Calculated properties

Sn5(BF4)F9 [P2_1/c] by r2SCAN+rVV10 → cell volume per atom 16.1 A^3/atom [observed: volume = 16.84 Å³/atom (diffraction)]
YTa3N6 [P2_1/m] by r2SCAN+rVV10 → cell volume per atom 11.3 A^3/atom
Cs6PdSn2 [R-3m] by r2SCAN → cell volume per atom 49.3 A^3/atom
Au4Al [P2_13] by r2SCAN → cell volume per atom 17.0 A^3/atom [observed: volume = 16.59 Å³/atom (diffraction)]
Hg4CdTeSe4 [I-4m2] by PBEsol → cell volume per atom 29.8 A^3/atom
LiMn4O8 [P2_12_12_1] by r2SCAN+U → cell volume per atom 10.5 A^3/atom [observed: LiMn4O8 (P213): volume = 10.42 Å³/atom (293 K, diffraction)]
Ba3SrZrN4 [P-1], no spin by r2SCAN → cell volume per atom 21.6 A^3/atom
YFe2Si2 [I4/mmm] by r2SCAN → cell volume per atom 15.6 A^3/atom
In2(CN2)3 [R-3c] by r2SCAN → cell volume per atom 14.1 A^3/atom
Y8BiSc7O24 [P-1] by r2SCAN0 → cell volume per atom 12.5 A^3/atom
Mn6FeZnN2 [P4/mmm] by r2SCAN → cell volume per atom 12.2 A^3/atom
IrPt5 [C2/m] by r2SCAN → cell volume per atom 15.1 A^3/atom
A-type Y2O3 [P-3m1] by r2SCAN → cell volume per atom 13.5 A^3/atom [observed: Y2O3 (Ia-3): volume = 14.87 Å³/atom (diffraction)]
C2SO4F4 [P2_1/c] by r2SCAN+rVV10 → cell volume per atom 12.8 A^3/atom [observed: volume = 13.80 Å³/atom (150 K, diffraction)]
Ba6Ag5 [C2/m] by r2SCAN → cell volume per atom 39.2 A^3/atom
ZrCu [Cm] by r2SCAN+rVV10 → cell volume per atom 17.2 A^3/atom
CaNi4Si [Cmmm] by r2SCAN → cell volume per atom 13.4 A^3/atom
Sc2V2O7 [C2/m] by r2SCAN+U → cell volume per atom 12.7 A^3/atom
Pb15Tm8ZnSb8O48 [P1] by r2SCANh → cell volume per atom 13.9 A^3/atom
PtS2 [R-3m] by r2SCAN+D4 → cell volume per atom 20.0 A^3/atom [observed: PtS2 (P-3m1): volume = 18.26 Å³/atom (diffraction)]
AgRhS2 [P2_1/m] by r2SCANh → cell volume per atom 19.2 A^3/atom
YPd5Sn [P4/mmm] by r2SCAN+rVV10 → cell volume per atom 17.7 A^3/atom
Sr3WO6 [P2_1/c] by r2SCAN → cell volume per atom 14.8 A^3/atom
defect chalcopyrite HgGa2Se4 [I-4] by r2SCAN → cell volume per atom 26.1 A^3/atom